Simulation summary

Task: estimate the r2SCAN result for BaNd2Ti3O10 [P21/m] (remark: it relaxed far from the starting structure).
Answer: lattice constant a 7.693 angstrom, lattice parameter b 7.621 angstrom, unit cell dimension c 14.477 angstrom and β 97.60 degrees

In the lab, ZrRu (Pm-3m) shows a formation enthalpy of -0.712 eV/atom (calorimetry).
Q: What does BEEF-vdW give for B2 ZrRu?
A: The formation energy from the elements is -0.68 eV per atom.

Task: estimate the SCAN result for smithsonite (ZnCO3) [R-3c].
Answer: stiffness matrix element C33 173 GPa, stiffness matrix element C44 46.8 GPa and stiffness matrix element C66 74.4 GPa

Task: estimate the revPBE+D3 result for β-pyrochlore RbOs2O6.
Answer: μ_spin(Os) 0.00 μ_B